## BaMnSnSb (Cmcm, no. 63)
LDA results
remark: doubtful: the result may owe much to the strain of another method's geometry
electronic DOS in a window of about ±0.2 eV centered on the Fermi energy: 0.833 states/eV per atom
spin polarization ratio near the Fermi energy: -37.06 %
highest spin magnetic moment among all atomic sites: 3.467 Bohr magnetons

## YNbN₂ (R3̄m, no. 166)
r2SCAN+SOC results
electronic DOS in a window of about ±0.2 eV centered on the Fermi energy: 0.364 states/eV per atom
average electron speed at the Fermi level: 5.340 10⁵ m/s

## HfNb₂Te₆ (P3̄1m, no. 162)
r2SCAN+D3(BJ) results
electronic DOS in a window of about ±0.2 eV centered on the Fermi energy: 0.597 states/eV per atom

## TaMo₂N (C2/m, no. 12)
r2SCAN results
electronic DOS in a window of about ±0.2 eV centered on the Fermi energy: 0.494 states/eV per atom
average electron speed at the Fermi level: 5.263 10⁵ m/s

## Nb4W (I4/m), +1.5% biaxial strain in the (001) plane, other dimensions held
r2SCAN results
electronic DOS in a window of about ±0.2 eV centered on the Fermi energy: 1.178 states/eV per atom
ΔE vs. the undeformed cell: 10.45 meV per atom
direction-averaged in-plane stress σip (positive for tension): 6.018 GPa

## ZrNiP (P6₃/mmc, no. 194)
r2SCAN results
electronic DOS in a window of about ±0.2 eV centered on the Fermi energy: 0.514 states/eV per atom
polarization-averaged intraband plasma energy: 4.178 eV
basal-plane Drude plasma energy ħω_p: 3.926 eV
c-axis unscreened plasma energy: 4.642 eV
(ρλ)_avg over directions: 13.06 10⁻¹⁶ Ω m²
basal-plane ρλ: 14.10 10⁻¹⁶ Ω m²

## BaAlAu2Ga (I-4m2)
LDA results
electronic DOS in a window of about ±0.2 eV centered on the Fermi energy: 0.582 states/eV per atom

## AlB₃P₂As₂ (P3m1, no. 156)
LDA results
electronic DOS in a window of about ±0.2 eV centered on the Fermi energy: 0.181 states/eV per atom

## NbRuRhPt (Pmmm, no. 47), in the MoRuRhPt lattice
LDA (VWN) results
electronic DOS in a window of about ±0.2 eV centered on the Fermi energy: 0.526 states/eV per atom
average electron speed at the Fermi level: 5.349 10⁵ m/s

## Ti₅Pd (Cmmm, no. 65)
HSE03 results
electronic DOS in a window of about ±0.2 eV centered on the Fermi energy: 0.951 states/eV per atom

## ZrHfPt (P4/nmm, no. 129), in the ZrTiPt lattice
PBEsol results
remark: doubtful
electronic DOS in a window of about ±0.2 eV centered on the Fermi energy: 0.477 states/eV per atom

## TiAu4 (I4/m), +0.8% biaxial strain in the (110) plane
r2SCAN results
remark: doubtful: the average over energy may be far from the value at the Fermi level itself, and can even change the other way
electronic DOS in a window of about ±0.2 eV centered on the Fermi energy: 0.651 states/eV per atom

## L10 NiFe (P4/mmm, no. 123), uniaxial strain ε = +1.5% along [100]
r2SCAN+SOC results
electronic DOS in a window of about ±0.2 eV centered on the Fermi energy: 0.655 states/eV per atom
highest spin magnetic moment among all atomic sites: 2.941 Bohr magnetons
largest magnitude of the atomic orbital moment μL: 0.048 Bohr magnetons
expt.: unstrained NiFe (alloy, Fm-3m): ordered moment = 2.6 μB (for Fe, neutron diffuse scattering)

## YScCu₆ (P4/mmm, no. 123), in the YScZn₆ lattice
revTPSS results
electronic DOS in a window of about ±0.2 eV centered on the Fermi energy: 0.631 states/eV per atom

## TiPtAl (P6₃/mmc, no. 194), uniaxial ε_[112̄0] = +2.4%, ε⊥ = 0
r2SCAN-L results
electronic DOS in a window of about ±0.2 eV centered on the Fermi energy: 0.678 states/eV per atom

## ordered Mg₀.₇₅Cd₀.₂₅ (Fm3̄m, no. 225)
r2SCAN results
electronic DOS in a window of about ±0.2 eV centered on the Fermi energy: 0.360 states/eV per atom
average electron speed at the Fermi level: 11.09 10⁵ m/s

## NbW₃ (P4/mmm, no. 123)
SOGGA results
electronic DOS in a window of about ±0.2 eV centered on the Fermi energy: 0.393 states/eV per atom
average electron speed at the Fermi level: 7.871 10⁵ m/s
GH: 132.7 GPa
VRH-averaged elastic modulus E: 345.7 GPa
single-crystal elastic constant C11: 495.2 GPa
single-crystal elastic constant C12: 192.2 GPa

## Pd₄CuGaAs (P4/mmm, no. 123)
HSE06 results
remark: doubtful
electronic DOS in a window of about ±0.2 eV centered on the Fermi energy: 0.379 states/eV per atom

## Ti₂NiPt (P4mm, no. 99)
r2SCAN results
electronic DOS in a window of about ±0.2 eV centered on the Fermi energy: 1.169 states/eV per atom
average electron speed at the Fermi level: 2.467 10⁵ m/s

## SrInGa (P3m1, no. 156)
BEEF-vdW results
electronic DOS in a window of about ±0.2 eV centered on the Fermi energy: 0.592 states/eV per atom
average electron speed at the Fermi level: 4.909 10⁵ m/s

## Ti₂HfVGe₂ (P4̄m2, no. 115)
r2SCAN results
electronic DOS in a window of about ±0.2 eV centered on the Fermi energy: 0.795 states/eV per atom

## MgY₂ScAs (P4/mmm, no. 123)
LDA results
electronic DOS in a window of about ±0.2 eV centered on the Fermi energy: 1.223 states/eV per atom

## TaW₂Mo (Immm, no. 71)
r2SCAN+D3(BJ)-ATM+SOC results
electronic DOS in a window of about ±0.2 eV centered on the Fermi energy: 0.363 states/eV per atom
average electron speed at the Fermi level: 7.538 10⁵ m/s

## YAl (Pm-3m)
LDA results
electronic DOS in a window of about ±0.2 eV centered on the Fermi energy: 0.329 states/eV per atom
average electron speed at the Fermi level: 5.405 10⁵ m/s

## B19 TiPt (Pmma, no. 51), uniaxial ε_[001] = +4.5%, ε⊥ = 0
r2SCAN results
electronic DOS in a window of about ±0.2 eV centered on the Fermi energy: 0.879 states/eV per atom
average electron speed at the Fermi level: 3.687 10⁵ m/s
ΔE vs. the undeformed cell: 29.84 meV per atom
uniaxial stress (tension positive): 12.66 GPa

## TaSe₂ (R3̄m, no. 166), (0001) plane strained biaxially by +3%, remaining dimensions unchanged
revTPSS results
electronic DOS in a window of about ±0.2 eV centered on the Fermi energy: 0.635 states/eV per atom
average electron speed at the Fermi level: 4.364 10⁵ m/s

## TiCuZnAl (Pmmm, no. 47)
MS-B86bl results
electronic DOS in a window of about ±0.2 eV centered on the Fermi energy: 0.661 states/eV per atom
average electron speed at the Fermi level: 3.799 10⁵ m/s

## SrPd₂Al₃ (P6/mmm, no. 191)
AM05 results
electronic DOS in a window of about ±0.2 eV centered on the Fermi energy: 0.599 states/eV per atom

## La4AlGa3 (Cm), -2% biaxial strain in the (001) plane
r2SCAN results
electronic DOS in a window of about ±0.2 eV centered on the Fermi energy: 0.734 states/eV per atom
ΔE vs. the undeformed cell: 6.150 meV per atom
direction-averaged in-plane stress σip (positive for tension): -1.757 GPa

## Au2Ge2BiSb (Pm)
PBEsol results
electronic DOS in a window of about ±0.2 eV centered on the Fermi energy: 0.439 states/eV per atom

## GaGeSb (R3̄m, no. 166)
r2SCAN+SOC results
electronic DOS in a window of about ±0.2 eV centered on the Fermi energy: 0.064 states/eV per atom

## NiCuAl₂ (P4/mmm, no. 123)
HSE06 results
electronic DOS in a window of about ±0.2 eV centered on the Fermi energy: 0.169 states/eV per atom
average electron speed at the Fermi level: 11.74 10⁵ m/s
GH: 70.27 GPa
VRH-averaged elastic modulus E: 182.0 GPa
single-crystal elastic constant C11: 274.3 GPa
single-crystal elastic constant C12: 44.89 GPa